DFT results

face-centered tetragonal In, (110) biaxial strain, ε = +1.5% / PBEsol / average volume per atom 25.5 Å³ per atom; vs measured: unstrained In (I4/mmm): volume = 26.02 Å³/atom (diffraction)
HgMgSeTe (No. 160) / PET-OMAD-S (machine-learned potential) / formation enthalpy -0.60 eV per atom
AlIn2P2As (No. 119) / PET-OMat-S (machine-learned potential) / incompressibility 62 GPa
CaCN2 (No. 166), pressure: 5 GPa / PBEsol / computed direct gap Eg,dir 4.153 eV